Calculated properties

* monoclinic Hf3Pd4Ge2Si2 [#12], neutral O interstitial defect, 33-atom simulation cell: r²SCAN mean density of states in a window of roughly ±0.4 eV centred on E_F 0.305 states/eV per atom
* monoclinic Co6Hf2ZrSi6 [#12], Pt dopant on a Co site (site 2 of 2), 1 out of 12: GGA-PBEsol mean density of states in a window of roughly ±0.4 eV centred on E_F 0.554 states/eV per atom
* triclinic CaPdZn11 [#2]: r²SCAN cell parameter a 5.132 Å, b 6.702 Å, unit-cell edge length c 6.802 Å
* tetragonal CoPt4Ni(101) [#123], 10.5 Å thick: HSE net magnetization 0.77 μB per atom
* orthorhombic FePt3Cu2 [#65]: r²SCAN v_L (polycrystal) 4.493 km s⁻¹, transverse elastic wave velocity in the polycrystal 2.186 km s⁻¹, Debye temperature from elastic constants 306.0 K
* Sn3S5Se [P31m]: HSE06+D3 theoretical E_g (direct) 2.425 eV, directionally averaged hole effective mass (harmonic mean) 3.632 m₀
* monoclinic ZrS3 [#11], Fe dopant on a S site (site 1 of 3), 8.33% Fe doping: LDA+U theoretical maximum gap around the Fermi energy 0.292 eV, theoretical energy gap between occupied and unoccupied states 0.292 eV [experiment: undoped ZrS3 (P21/m): band gap 1.91 eV]
* hexagonal MoRuGe(11-20) [#187], 6.3 Å thick: PBEsol+DMFT theoretical band gap 0.00 eV
* orthorhombic Cs2Pt3S4 [#69], Cl dopant on a S site, 1 out of 16: GGA-PBEsol total spin magnetic moment of the cell 1 Bohr magnetons, max. atomic spin moment m_s 0.154 Bohr magnetons
* tetragonal SmMnSi [#129]: GGA-PBEsol cell parameter a 3.913 Å, unit-cell edge length c 7.208 Å, mass per unit volume 7.023 g/cm3, mean nearest-neighbor separation 2.578 Å, separation of the closest pair of atoms 2.370 Å [experiment: a = 4.045 Å (powder diffraction)]
* InGa4N5 [Cm], neutral Ga vacancy (site 1 of 4), 30-atom cell: CAM-B3LYP (remark: doubtful) theoretical maximum gap around the Fermi energy 2.798 eV [experiment: InGa4N5 (alloy, P63mc): band gap 2.58 eV (film, 51 nm, band-edge photoluminescence peak)]
* CoCuSn4 [P4/mmm], Ni substituting for Cu, 1 in 4: MS-PBEl (remark: doubtful: it includes the strain energy of another functional's geometry) substitution energy -0.71 eV